Al3 Mo1 Ni1 Pt1 (Amm2); r2SCAN meta-GGA; electronic DOS in a window of about ±0.2 eV centered on the Fermi energy: 0.534 states/eV per atom
CoZn2WO6 (R3); PBE+U; largest local spin magnetic moment μ_spin: 2.730 μB
Ag3 Au1 Sn4 (Pmma); DFT (PBEsol); volume: 22.5 Å³/atom
Ni1 Pt1 Si2 (Pmc2₁), (010) plane strained biaxially by +1%; DFT-LDA; electronic DOS in a window of about ±0.2 eV centered on the Fermi energy: 0.232 states/eV per atom; strain-induced change in total energy: 2.376 meV/atom; average in-plane stress (tensile positive): 2.970 GPa
Ge3 Si2 Sn5 (Cm); DFT (PBE); formation energy per atom: 0.07 eV per atom
C4 Si3 Sn1 (P-43m), uniaxially strained by -3.6% along [111]; r2SCAN meta-GGA; calculated electronic band gap: 1.88 eV
Be3 Mg1 O4 (P3m1); DFT (PBEsol); calculated minimum direct band gap: 4.572 eV
zinc-blende ZnS (F-43m), +1% uniaxial strain along [110]; DFT (PBE); density: 3.992 g/cm3; average distance from each atom to its closest neighbor: 2.358 Å; distance from sulfur to the closest atom in its first coordination shell: 2.358 Å; largest S–ligand distance in the first coordination shell: 2.364 Å; average strain perpendicular to the loading direction: -0.284 % [observed: unstrained ZnS (zinc blende, F-43m): density = 4.1 g/cm³ (average for mineral)]
Ge1 Hf4 Sn3 (P-43m); MACE-MPA-0 (machine-learned potential); wavenumber of the lowest-lying optical phonon at the Brillouin zone centre (negative if imaginary): -39.15 cm⁻¹
Cr1 Mo1 Na1 S4 (P2/m); DFT (PBE) (remark: doubtful); formation energy per atom: -0.77 eV per atom
lithium indate (P6₃/mmc); DFT (PBEsol); volume: 13.5 Å³/atom
Mn1 S2 Zn1 (P-6m2); DFT (PBEsol); formation energy per atom: -0.48 eV per atom
Cu2 Mg1 S4 Si1 (P-3m1); MACE-MPA-0 (machine-learned potential); volume: 19.7 Å³/atom [observed: Cu2 Mg1 S4 Si1 (Pmn21): volume = 18.83 Å³/atom (293 K, diffraction)]
Ge2 Ir3 Ni5 Si6 (Pm), (001) plane strained biaxially by -1%; DFT (PBE); electronic DOS in a window of about ±0.4 eV centered on the Fermi energy: 0.302 states/eV per atom; strain-induced change in total energy: 2.314 meV/atom; average in-plane stress (tensile positive): -2.755 GPa
Co2 Ge1 Pd2 Si1 (P3m1); PET-OMat-S (machine-learned potential) (remark: doubtful: it relaxed to a cell whose proportions differ from the given one's by over 8%); formation energy per atom: -0.27 eV per atom
ReMoS2Se2 (P3m1); PET-OMAD-S (machine-learned potential) (remark: doubtful: it includes the strain energy of another functional's geometry); formation energy per atom: -0.55 eV per atom
cobaltous sulfate (Cmcm), (100) plane strained biaxially by +1.2%; r2SCAN meta-GGA; magnetization M: 0.50 Bohr magnetons per atom
Hg2SSe (P3m1); PET-OMat-S (machine-learned potential) (remark: without LO-TO splitting); highest-frequency Γ mode without LO–TO splitting: 251 cm⁻¹
Cu2 Ni1 Sn1 (F-43m); PET-OMat-S (machine-learned potential); bulk modulus K: 128 GPa
NbW3S2Se6 (Pm); r²SCAN+rVV10; electronic DOS in a window of about ±0.4 eV centered on the Fermi energy: 0.241 states/eV per atom
W3MoS7Te, sheet; PW91 (remark: doubtful); electron affinity χ: 3.76 eV
Pb1 Si5 Sn2 (Cmm2); GFN1-xTB (tight binding); wavenumber of the lowest-lying optical phonon at the Brillouin zone centre (negative if imaginary): 37.12 cm⁻¹
In1 Sb1 Se2 Te1 (R3m); r2SCAN meta-GGA (remark: doubtful: the gap is so narrow that the bands may be inverted); electron effective mass m*: 0.21 m0
Hf1 O7 Y2 Zr1 (Cm); DFT (PBE); average Zr-site bond length (5 nearest neighbors): 2.056 Å
B1 In1 N2 (R3m); HSE06 hybrid DFT; calculated minimum direct band gap: 1.909 eV
Al3 In1 N4 (P3m1), at 10 GPa; PET-OMat-S (machine-learned potential); volume: 11.3 Å³/atom
Ga6N3P2As (P3m1), -2.4% biaxial strain in the (0001) plane; DFT (PBEsol); electronic DOS in a window of about ±0.4 eV centered on the Fermi energy: 0.102 states/eV per atom; strain-induced change in total energy: 13.09 meV/atom; average in-plane stress (tensile positive): -5.593 GPa
Mg2 O6 Ti1 Zr1 (R3); DFT (PBEsol) (remark: doubtful); electron effective mass m*: 2.34 m0
Ga1 In3 Te4 (P3m1), (0001) plane strained biaxially by +2%; PBE+D3(BJ); strain-induced change in total energy: 4.676 meV/atom; average in-plane stress (tensile positive): 1.103 GPa
rock-salt lead monoselenide (Fm-3m); r2SCAN meta-GGA; Voigt-Reuss-Hill Poisson ratio ν_VRH: 0.259; longitudinal sound velocity v_l (polycrystalline): 3.358 km/s; transverse elastic wave velocity in the polycrystal: 1.914 km/s; θ_D from the mean sound velocity: 205.0 K [observed: Poisson's ratio = 0.291 (isotropic average of measured elastic constants), longitudinal speed of sound = 3220 m/s (NaCl type), transverse speed of sound = 1750 m/s (300 K, ultrasonic pulse-echo), Debye temperature = 138 K (cubic, single crystal)]
Au1 Hg1 Ni6 (P-6m2); DFT (PBEsol); electronic DOS in a window of about ±0.2 eV centered on the Fermi energy: 1.413 states/eV per atom; near-E_F spin polarization: -65.52 %; largest local spin magnetic moment μ_spin: 0.408 μB
Cd3 Mg1 O8 Sn2 (Pm), (100) plane strained biaxially by -2%; PW91 (remark: doubtful); hole effective mass (harmonic mean over directions): 2.719 m0